Calculations on GaFe2 (space group I4/mcm, no. 140) with r2SCAN yield a density of 7.698 g/cm³, a mean distance to the nearest neighbour of 2.381 Å, a lattice constant a of 5.653 Å, a lattice constant c of 4.899 Å and a mean distance from the Ga site to its 10 nearest neighbours of 2.478 Å.
Calculations on La2SbTe (space group R3m, no. 160) with r2SCAN yield a density of 6.209 g/cm³, a mean distance to the nearest neighbour of 3.235 Å, a lattice constant a of 4.513 Å, a lattice constant c of 23.97 Å and a mean distance from the La site to its 6 nearest neighbours of 3.285 Å.
Calculations on ZnHgSe2 (space group I-42d, no. 122) with HSE06 yield a density of 6.750 g/cm³, a mean distance to the nearest neighbour of 2.524 Å, a lattice constant a of 5.950 Å, a lattice constant c of 11.79 Å and a mean distance from Hg to its 4 nearest neighbours of 2.668 Å.
Calculations on YPd3Ga4 (space group P4/mmm) with r2SCAN yield a density of 7.882 g/cm³ and a mean distance to the nearest neighbour of 2.608 Å.
With PBEsol, we obtain for Ag2CrInO4 (space group C2/m) (remark: not the ground state) a density of 7.079 g/cm³, a mean distance to the nearest neighbour of 2.059 Å, a lattice constant a of 5.393 Å, a lattice constant b of 3.126 Å, a lattice constant c of 12.43 Å and a β of the conventional cell of 90.20 °.
Calculations on RuIr (space group R-3m, no. 166) with r2SCAN yield a density of 17.57 g/cm³, a mean distance to the nearest neighbour of 2.695 Å, a lattice constant a of 2.695 Å, a lattice constant c of 13.22 Å and a mean distance from the Ru site to its 12 nearest neighbours of 2.696 Å.
Calculations on Mg2HgPb (space group Fm-3m) with r2SCAN yield a density of 8.251 g/cm³, a mean distance to the nearest neighbour of 3.101 Å, a lattice constant a of 7.162 Å and a mean distance from the Pb site to its 8 nearest neighbours of 3.101 Å.
Calculations on Zn2Mg2La (space group I4/mmm, no. 139) with r2SCAN yield a density of 4.601 g/cm³, a mean distance to the nearest neighbour of 2.787 Å, a lattice constant a of 4.375 Å, a lattice constant c of 12.00 Å and a mean distance from the La site to its 16 nearest neighbours of 3.525 Å.
With HSE06+D3, we obtain for MgOBr (space group C2/m, no. 12) a density of 3.783 g/cm³, a mean distance to the nearest neighbour of 2.071 Å, a lattice constant a of 5.900 Å, a lattice constant b of 3.922 Å, a lattice constant c of 9.130 Å and a β of the conventional cell of 92.31 °.
Calculations on K2AuBrCl3 (space group Amm2) with r2SCAN yield a density of 3.572 g/cm³, a mean distance to the nearest neighbour of 2.684 Å, a lattice constant a of 4.106 Å, a lattice constant b of 10.45 Å, a lattice constant c of 10.00 Å and a mean distance from Br to its nearest neighbour of 2.556 Å.
With r2SCAN, we obtain for BiNb3TaN3 (space group Cm, no. 8) a density of 9.757 g/cm³, a mean distance to the nearest neighbour of 2.255 Å, a lattice constant a of 10.55 Å, a lattice constant b of 2.956 Å, a lattice constant c of 8.434 Å and a β of the conventional cell of 113.1 °.
Calculations on TiTlCsCl5Br (space group Imm2, no. 44) with HSE06 yield a density of 3.750 g/cm³, a mean distance to the nearest neighbour of 2.612 Å, a lattice constant a of 7.169 Å, a lattice constant b of 7.526 Å, a lattice constant c of 10.54 Å and a mean distance from the Ti site to its 6 nearest neighbours of 2.371 Å.
Calculations on Ga2BaSb (space group P4mm, no. 99) with r2SCAN yield a density of 5.525 g/cm³, a mean distance to the nearest neighbour of 3.037 Å, a lattice constant a of 4.339 Å, a lattice constant c of 6.361 Å and a mean distance from the Ga site to its 6 nearest neighbours of 3.006 Å.
Calculations on PtRu3Y2 (space group R-3m, no. 166) with PBEsol yield a density of 10.72 g/cm³, a mean distance to the nearest neighbour of 2.769 Å, a lattice constant a of 5.197 Å, a lattice constant c of 13.43 Å and a mean distance from the Y site to its 16 nearest neighbours of 3.139 Å.
Calculations on GaScY (space group P4/nmm, no. 129) with r2SCAN yield a density of 4.680 g/cm³, a mean distance to the nearest neighbour of 2.981 Å, a lattice constant a of 4.279 Å, a lattice constant c of 7.888 Å and a mean distance from the Ga site to its 9 nearest neighbours of 3.036 Å.
With HSE06, we obtain for NiCs2F5 (space group P4/mmm, no. 123) a density of 4.058 g/cm³, a mean distance to the nearest neighbour of 2.165 Å, a lattice constant a of 6.450 Å, a lattice constant c of 4.126 Å and a mean distance from the Ni site to its 4 nearest neighbours of 1.807 Å.
Calculations on BaSrPdSi (space group R3m) with r2SCAN yield a density of 4.175 g/cm³, a mean distance to the nearest neighbour of 2.898 Å, a lattice constant a of 4.382 Å, a lattice constant c of 25.79 Å and a mean distance from the Si site to its 3 nearest neighbours of 2.530 Å.
Calculations on Al4Cu5Ta (space group P4/mmm, no. 123) with PBEsol yield a density of 7.657 g/cm³, a mean distance to the nearest neighbour of 2.552 Å, a lattice constant a of 2.872 Å, a lattice constant c of 15.95 Å and a mean distance from the Cu site to its first shell of neighbours of 2.734 Å.
With r2SCAN, we obtain for SnYCu (space group P6_3mc, no. 186) a density of 6.978 g/cm³, a mean distance to the nearest neighbour of 2.764 Å, a lattice constant a of 4.512 Å, a lattice constant c of 7.320 Å and a mean distance from the Y site to its 14 nearest neighbours of 3.265 Å. When it is measured, a = 4.513, c = 7.274 Å (powder and single-crystal XRD).
Calculations on AgCsF2 (space group R-3m, no. 166) with r2SCAN yield a density of 3.908 g/cm³, a mean distance to the nearest neighbour of 2.260 Å, a lattice constant a of 4.393 Å, a lattice constant c of 21.27 Å and a mean distance from the Cs site to its 6 nearest neighbours of 2.955 Å.
Calculations on PdZrGe (space group P6_3mc, no. 186) with r2SCAN yield a density of 8.423 g/cm³, a mean distance to the nearest neighbour of 2.626 Å, a lattice constant a of 4.289 Å, a lattice constant c of 6.688 Å and a mean distance from the Zr site to its 14 nearest neighbours of 3.052 Å.
Calculations on CdAgAsS4 (space group I-4, no. 82) with r2SCAN yield a density of 4.342 g/cm³, a mean distance to the nearest neighbour of 2.299 Å, a lattice constant a of 5.562 Å, a lattice constant c of 10.47 Å and a mean distance from the Cd site to its 4 nearest neighbours of 2.553 Å.
With rVV10, we obtain for Ge2Sn3S7Se3 (space group P3m1, no. 156) a density of 4.580 g/cm³, a mean distance to the nearest neighbour of 2.605 Å, a lattice constant a of 3.711 Å, a lattice constant c of 29.27 Å and a mean distance from the Ge site to its 6 nearest neighbours of 2.584 Å.
Calculations on Zn3Be2S2Te3 (space group R3m, no. 160) with r2SCAN yield a density of 4.837 g/cm³, a mean distance to the nearest neighbour of 2.379 Å, a lattice constant a of 4.000 Å, a lattice constant c of 49.14 Å and a mean distance from the Be site to its 4 nearest neighbours of 2.416 Å.